Lattice constant a: calculated and measured

Yb4As3 (I-43d): calculated: r²SCAN 8.768 Å | measured: 8.789 Å; 8.791 Å (anti-Th3P4 type, powder, Guinier X-ray diffraction)
RhIn3 (P42/mnm): calculated: r²SCAN 7.036 Å; LDA 6.929 Å | measured: 6.983 Å (single crystal, single-crystal XRD)
NaTl-type LiZn (Fd-3m): calculated: r²SCAN 6.086 Å; GGA-PBE 6.167 Å; GGA-PBEsol 6.059 Å | measured: 6.209 Å (B32 (NaTl type)); 6.21 Å (NaTl type)
Sc3Ni20B6 (Fm-3m): calculated: GGA-PBE 10.62 Å | measured: 10.585 Å (W2Cr21B6 type (tau))